Computed values

Calculations on Sn2Si4C5Ge in P3m1 (+2.4% biaxial strain in the (10-10) plane) with DFT-PBEsol yield a volume of 14.1 Å³/atom.

Calculations on In2GaAlO6 in Cm (biaxially strained by +2% in the (001) plane) with PBE0@PBE yield a calculated smallest direct gap of 3.909 eV.

With SevenNet-0 (machine-learned potential), we obtain for LaYIn2O6 in P4/mmm (remark: without LO-TO splitting) a highest zone-center phonon frequency of 734 cm-1.

Calculations on WSi3C4 in P3m1 with PET-MAD-S 1.6 (machine-learned potential) yield a lowest optical phonon at the zone centre (negative if imaginary) of 112.3 cm⁻¹.

Calculations on normal spinel magnesium aluminate with DFT-PBEsol yield a calculated band gap of 5.22 eV.

Measurements on unstrained SiO2 (P3221) find a volume of 12.57 Å³/atom (diffraction). With MACE-MPA-0 (machine-learned potential), we obtain for SiO2 (silica) in Ama2 (biaxially strained by -1% in the (100) plane) a volume of 15.6 Å³/atom.

With rVV10, we obtain for WMoSe2Te2 in P-6m2 (remark: doubtful) a hole mass (harmonic mean over directions) of 0.857 m_e.

With DFT-PBEsol, we obtain for Pt6GeSi2 in P-62m a volume of 14.7 Å³/atom.

With HSE06@PBE, we obtain for Cd2ZnTe3 in P3m1 (-2.4% biaxial strain in the (0001) plane) a calculated smallest direct gap of 1.269 eV.

Calculations on VWO4 in Cmmm (on the lattice of NbWO4) with DFT-PBE yield a density of states within about 0.2 eV of the Fermi level of 0.387 states/eV per atom, a spin polarisation near the Fermi level of 54.44 % and a largest spin moment on one atom of 1.998 μB.

With r2SCAN+D3(BJ), we obtain for WMoTe4 in P21/m (-2.4% [010] uniaxial strain) a lattice constant a of 6.332 Å, a lattice constant b of 3.415 Å, a lattice constant c of 14.34 Å, a density of 8.486 g/cm³, a mean distance to the nearest neighbour of 2.731 Å and a shortest distance from Mo to its first shell of neighbours of 2.687 Å.

Calculations on LiMgAuSn in F-43m with DFT-r2SCAN (remark: without LO-TO splitting) yield a highest zone-center phonon frequency of 302 cm-1.

With MACE-MPA-0 (machine-learned potential), we obtain for LiAg3Rh2O6 in C2/m (remark: without LO-TO splitting) a highest zone-center phonon frequency of 525 cm-1.

Calculations on hcp rhodium with SCAN yield a density of states within about 0.2 eV of the Fermi level of 1.521 states/eV per atom.

Calculations on LuCu2Tl in Fm-3m with PET-OMAD-S (machine-learned potential) yield a shear modulus (Hill average) of 30.80 GPa, a Young's modulus (Hill average) of 82.92 GPa, an elastic constant C11 of 114.7 GPa, an elastic constant C12 of 77.16 GPa, an elastic constant C44 of 42.96 GPa and a Poisson's ratio (Hill average) of 0.346.

Calculations on Au4In7Sb in Amm2 (+3% [010] uniaxial strain) with vdW-DF2 yield a density of states within about 0.4 eV of the Fermi level of 0.333 states/eV per atom.

With DFT-PBEsol, we obtain for C14 TiFe2 (+1% [11-20] uniaxial strain) a net magnetic moment of 0.37 μB/atom.

Calculations on SnCl4 (tin tetrachloride) in P-43m with r2SCAN+D3(BJ) yield a density of 2.888 g/cm³, a mean distance to the nearest neighbour of 2.298 Å, a lattice constant a of 5.311 Å and a mean distance from the Cl site to its first shell of neighbours of 2.298 Å.

When Ti (Im-3m) at ambient pressure is measured, the volume is 17.68 Å³/atom (298 K, diffraction). With MACE-MPA-0 (machine-learned potential), we obtain for bcc titanium (5 GPa) a volume of 16.2 Å³/atom.

Experimentally, unstrained CdTe (zincblende, F-43m) has a density of 5.87 g/cm³. Calculations on zinc-blende CdTe in F-43m (-0.5% biaxial strain in the (110) plane) with DFT-PBEsol yield a density of 5.854 g/cm³, a mean distance to the nearest neighbour of 2.805 Å, a shortest distance from Cd to its first shell of neighbours of 2.805 Å, a longest distance from Cd to its first shell of neighbours of 2.808 Å and a strain normal to the (110) plane of 0.478 %.

With MACE-MPA-0 (machine-learned potential), we obtain for MnFePtNi in P4mm a lowest optical phonon at the zone centre (negative if imaginary) of 100.3 cm⁻¹.

As measured, SrTiO3 (Pm-3m) has an electron mass of 1.5 mₑ (a cyclotron mass, at a low temperature, by quantum oscillations, on electron-doped single crystals). With r2SCAN+rVV10, we obtain for cubic SrTiO3 in Pm-3m a mean electron effective mass of 0.59 m_e.

Calculations on O3-NaRuO2 (-3% [0001] uniaxial strain) with DFT-PBE (remark: without LO-TO splitting) yield a highest zone-center phonon frequency of 443 cm-1.

Measurements on SrZn2As2 (P-3m1) find a = 4.223, c = 7.268 Å (powder X-ray diffraction). With DFT-PBEsol, we obtain for SrZn2As2 in P-3m1 a density of 5.597 g/cm³, a mean distance to the nearest neighbour of 2.639 Å, a lattice constant a of 4.186 Å, a lattice constant c of 7.200 Å and a mean distance from the Zn site to its 4 nearest neighbours of 2.537 Å.

As measured, MgZn3O4 (alloy, P63mc) has a band gap of 3.83 eV (film, optical absorption). Calculations on MgZn3O4 in Pmm2 (under biaxial strain of -3% in the (001) plane, other dimensions fixed) with DFT-PBEsol yield a calculated smallest direct gap of 1.222 eV.

Calculations on MgZn4CdSe6 in C2 with MACE-MPA-0 (machine-learned potential) yield a shear modulus (Hill average) of 21.04 GPa and a Young's modulus (Hill average) of 55.42 GPa.

Experiment gives AuTi (Pm-3m) a volume of 17.23 Å³/atom (diffraction). Calculations on B2 AuTi in Pm-3m with MS2 yield a volume of 17.1 Å³/atom.

Calculations on CdZnGe2O6 in R3 with DFT-PBEsol yield a density of 6.537 g/cm³, a mean distance to the nearest neighbour of 1.930 Å, a lattice constant a of 5.067 Å, a lattice constant c of 14.37 Å and a mean distance from the Ge site to its 6 nearest neighbours of 1.917 Å.

With DFT (LDA), we obtain for BN (boron nitride) in P-6m2 (under biaxial strain of +2% in the (0001) plane, other dimensions fixed) an energy relative to the unstrained cell of 23.10 meV/atom and a mean in-plane stress, positive in tension of 20.29 GPa.

When SiC (P63mc) is measured, the volume is 10.34 Å³/atom (diffraction). Calculations on 2H-SiC in P63mc (started as wurtzite) with Tersoff (force field) yield a volume of 10.4 Å³/atom.

In experiments on unstrained CuAlS2 (I-42d), the volume is 18.57 Å³/atom (diffraction). With DFT-PBE, we obtain for chalcopyrite copper aluminum disulfide (+1.5% [100] uniaxial strain) a volume of 19.0 Å³/atom.

Calculations on Hf2SSe3 in P-3m1 (P-3m1 configuration, 12% heteroatomic pairs) with PET-OMat-S+D3(BJ) (machine-learned potential) yield a volume of 23.6 Å³/atom.